{"formula": "tetragonal NbMoPd", "sg": "P4/nmm", "case": "-1% (001) biaxial strain", "xc": "PBEsol", "volume [Å³/atom]": 15.7}
{"formula": "trigonal PdAgNiSn2", "sg": "P3m1", "xc": "HSE06", "volume [Å³/atom]": 18.3}
{"formula": "KHBr2", "sg": "R-3m", "xc": "r²SCAN+D3(BJ)", "volume [Å³/atom]": 35.3}
{"formula": "CuAsSe", "sg": "P-3m1", "xc": "optB86b-vdW", "volume [Å³/atom]": 21.8, "measured": "CuAsSe (Pbcn): volume = 21.29 Å³/atom (diffraction)"}
{"formula": "chalcopyrite MgSiP2", "sg": "I-42d", "xc": "PBEsol", "volume [Å³/atom]": 20.7, "measured": "volume = 20.65 Å³/atom (diffraction)"}
{"formula": "MgPt3O8", "sg": "R-3m", "xc": "r²SCAN+D3(BJ)-ATM", "volume [Å³/atom]": 11.8}
{"formula": "TiZr2MoN4", "sg": "P3m1", "xc": "HSE06", "remark": "doubtful", "volume [Å³/atom]": 11.0}
{"formula": "tetragonal Ag2MnSnS4", "sg": "I-42m", "xc": "MACE-MPA-0 (machine-learned potential)", "volume [Å³/atom]": 20.5}